DFT results

CoNi2Cu2 (R-3m, no. 166), ε_biax = -1% in the (0001) plane by EAM (force field) → V/N 11 Å3/atom
half-Heusler LuPtBi (F-43m, no. 216) by PET-OMAD-S (machine-learned potential) → V/N 24 Å3/atom
W2Ti2Si3Ge (Pmm2, no. 25), ε_biax = -1% in the (010) plane by DFT-PBEsol → lattice parameter along the a axis 3.011 Å, lattice parameter b 8.103 Å, unit cell dimension c 4.733 Å, D_calc 8.921 g/cc, mean nearest-neighbour (NN) spacing 2.603 Å, shortest Ti–X distance (X in the first shell) 2.603 Å
SrPbRu2O6 (Imm2, no. 44) by DFT-r2SCAN → net magnetic moment μ 0.4 Bohr magnetons per atom
IrPtSi2 (Pmn21), -2.25% uniaxial strain along [010] by DFT-r2SCAN → calculated band gap 0.0 eV
GaAlS3 (Cm) by WC (remark: doubtful: it includes the strain energy of another functional's geometry) → ΔEf -0.8 eV/atom
cubic niobium monocarbide by DFT-PBE → density of states within about 0.2 eV of the Fermi energy 0.372 states/eV per atom, average Fermi velocity 8.023 10⁵ m/s, arithmetic mean of the Voigt and Reuss shear moduli 202.1 GPa, E_Hill 495.6 GPa, elastic tensor component C11 663.5 GPa, elastic tensor component C12 121.0 GPa; vs measured: shear modulus 200 GPa (cubic, 293 K), Young's modulus 455 GPa (nanoindentation), C11 620 GPa (rock salt, single crystal), C12 200 GPa (rock salt, single crystal)
ordered W0.5Mo0.5Te2, 2D form by DFT-HSE06 → calculated minimum direct energy gap 1.624 eV
VTaO4 (P-4m2), at 4.5 GPa by DFT-PBEsol → net magnetic moment μ 0.3 Bohr magnetons per atom
BiInNi2O6 (R3, no. 146) by PET-OMat-S (machine-learned potential) → arithmetic mean of the Voigt and Reuss shear moduli 64.24 GPa, E_Hill 167.2 GPa, elastic tensor component C11 242.2 GPa, elastic tensor component C12 115.0 GPa, elastic tensor component C13 93.14 GPa, elastic tensor component C33 191.0 GPa
tripotassium vanadate (K3VO4) (I-42m, no. 121), at p = 4 GPa by DFT-PBE → lattice parameter along the a axis 5.500 Å, unit cell dimension c 10.05 Å, D_calc 2.538 g/cc, mean nearest-neighbour (NN) spacing 2.043 Å, mean bond length between the K site and its 4 nearest neighbours 2.572 Å; vs measured: K3VO4 (β, I-42m) at ambient pressure: a = 5.93, c = 8.11 Å (powder, X-ray diffraction)
SrNi2As2 (P4/nmm), on the lattice of SrPt2As2 by DFT-PBEsol → density of states within about 0.2 eV of the Fermi energy 0.751 states/eV per atom
ordered Hf0.5Ti0.5Si2 (Amm2, no. 38), ε_biax = -1.2% in the (010) plane by MACE-MPA-0 (machine-learned potential) → V/N 15 Å3/atom
Fe2GeS2Se (Pc, no. 7), -2.4% [001] uniaxial strain, lateral dimensions fixed by DFT-PBEsol (remark: doubtful) → directionally averaged hole effective mass (harmonic mean) 0.571 m_0
RuPdNi2Si4 (Pm, no. 6) by DFT (LDA) → V/N 13 Å3/atom
ordered MoTe0.5S1.5 (Cm, no. 8), +3% [001] uniaxial strain, lateral dimensions fixed by PBE+D3(BJ) → calculated minimum direct energy gap 1.248 eV
BaPbO2 (P4/mmm, no. 123) by MACE-MPA-0 (machine-learned potential) → arithmetic mean of the Voigt and Reuss shear moduli 34.63 GPa, E_Hill 90.41 GPa, elastic tensor component C11 118.3 GPa, elastic tensor component C12 59.10 GPa, elastic tensor component C13 49.54 GPa, elastic tensor component C33 145.1 GPa
ordered Hf0.5Zr0.5 (Pm-3m, no. 221) by DFT-PBE → ΔEf 0.1 eV/atom
Y3GaN4 (P3m1, no. 156) by DFT-HSE06 → calculated minimum direct energy gap 2.181 eV
Li2Fe2PAs (P4mm), spins alternating (100) planes by DFT-PBE → net magnetic moment μ 0.0 Bohr magnetons per atom
gold (Au) (I4/mmm, no. 139) by EAM (force field) (remark: doubtful) → longitudinal sound velocity vl (polycrystalline) 3.253 km s⁻¹, polycrystalline transverse sound velocity 1.196 km s⁻¹, Debye characteristic temperature from elastic data 157.2 K; vs measured: Au (Fm-3m): transverse speed of sound 1.2 km/s (approximate), Debye temperature 162 K (calorimetric, limit T to 0 K); Au (phase not stated): longitudinal speed of sound 3.24 km/s (hard drawn, isotropic)
RuIr (P4/mmm, no. 123) by DFT-PBEsol → lattice parameter along the a axis 2.682 Å, unit cell dimension c 3.805 Å, D_calc 17.79 g/cc, mean nearest-neighbour (NN) spacing 2.682 Å, shortest Ir–X distance (X in the first shell) 2.682 Å, distance from iridium to the furthest atom in its first coordination sphere 2.687 Å
ZrTa2Nb3N6 (C2/m), at 4 GPa by DFT-PBE → distance from tantalum to the furthest atom in its first coordination sphere 2.190 Å, volume change -1.451 %
Co21Cd2B6 (Fm-3m, no. 225) by DFT-PBE → V/N 10 Å3/atom
BiTaSe4 (I41/a, no. 88) by PET-MAD-S 1.6 (machine-learned potential) → E − E(Cmmm) -15.06 meV/atom
ordered GaP0.8As0.2 (I-4m2, no. 119) by DFT-PBE (remark: without LO-TO splitting) → highest phonon wavenumber at q = 0 (without LO–TO splitting) 367 cm-1
W2AlN (P63/mmc, no. 194), ε_biax = -3% in the (11-20) plane by DFT-PBE → V/N 13 Å3/atom
Li2Mg3As2S (P4/mmm, no. 123) by PET-OMAD-S (machine-learned potential) → lowest q = 0 optical phonon frequency ν_opt (minus sign if imaginary) 78.88 cm-1
GdHf2Ge2 (I4/mmm) by PET-OMat-S (machine-learned potential) → arithmetic mean of the Voigt and Reuss shear moduli 35.40 GPa, E_Hill 93.75 GPa, elastic tensor component C11 104.2 GPa, elastic tensor component C12 73.42 GPa, elastic tensor component C13 71.16 GPa, elastic tensor component C33 181.7 GPa
Na3AsSe3 (P213, no. 198), ε_biax = +2.4% in the (001) plane by DFT-PBEsol → strain energy Es 2.064 meV/atom, avg. in-plane stress (+ = tension) 0.722 GPa
HfZrCrN3 (Imm2) by SevenNet-l3i5 (machine-learned potential) → bulk modulus 219 GPa
ordered Zr0.5Ti0.5Cl4 (P2, no. 3) by PBE+D3(BJ) → D_calc 2.680 g/cc, mean nearest-neighbour (NN) spacing 2.326 Å, lattice parameter along the a axis 6.061 Å, lattice parameter b 7.317 Å, unit cell dimension c 6.207 Å, conventional unit-cell parameter β 107.9 deg